DFT results

B1 scandium arsenide / GGA-PBE / V/N: 20.6 Å^3/atom [measured: volume = 20.39 Å³/atom (diffraction)]
LaCeIr4 (space group R-3m) / r2SCAN meta-GGA / V/N: 18.7 Å^3/atom